Simulation summary

Ni3Fe8TeO18 in P3; r²SCAN+U; calculated energy band gap 2.21 eV
Sr3Zr2O7 in I4/mmm; HSE06; calculated energy band gap 4.75 eV
Si4CF12 in I23; rev-vdW-DF2; calculated energy band gap 7.18 eV
ZnZrO3 (zinc zirconate) in Pca2_1; r2SCAN; calculated energy band gap 1.81 eV
BaS2 in I4/mcm; HSEsol; calculated energy band gap 2.14 eV [experiment: BaS2 (C2/c): band gap 2.7 eV (film, 295 K, optical transmission)]
Na4WO5 in P-1; HSE06; calculated energy band gap 5.04 eV
RbBa3CrTiRu2O12 in Cmme; HSE06; calculated energy band gap 0.95 eV
K18BiP5 in P-6m2; HSE06; calculated energy band gap 0.62 eV
Lu3MgZrN5 in P3m1; r2SCAN; calculated energy band gap 1.00 eV
Rb2Mg3GeP4 in C222; HSE06; calculated energy band gap 1.64 eV
Fe3Ir4B in P6_3/mmc; r2SCAN; calculated energy band gap 0.00 eV
CrSeBr (chromium selenide bromide) in F-43m; r²SCAN+rVV10; calculated energy band gap 1.50 eV
Ca3Co2O5 in C2; r²SCAN+U; calculated energy band gap 1.83 eV
NaRuO2F2 in P-421c; HSE06; calculated energy band gap 1.54 eV
AuMoN in P21/m; r2SCAN; calculated energy band gap 0.00 eV
BaCdSbCl in P4/nmm; HSE06; calculated energy band gap 0.41 eV
BiAlO4 in I41md; HSE06; calculated energy band gap 1.32 eV
CaLa2IrO6 in C2/m; r2SCAN; calculated energy band gap 0.00 eV
ZnRu2O5 in P6_3/mmc; r2SCAN; calculated energy band gap 0.00 eV
Fr4CuGaTe4 in I222; HSE06; calculated energy band gap 2.13 eV
La7LuCu6O21 in R-3; r²SCAN+U; calculated energy band gap 0.65 eV
TiTa5Mn6C2 in I4_1md; r2SCAN; calculated energy band gap 0.00 eV
PdF4 (palladium(IV) fluoride) in C2; r²SCAN+rVV10; calculated energy band gap 1.17 eV
Sn2(PO4)F in P2_1/c; r²SCAN+rVV10; calculated energy band gap 3.41 eV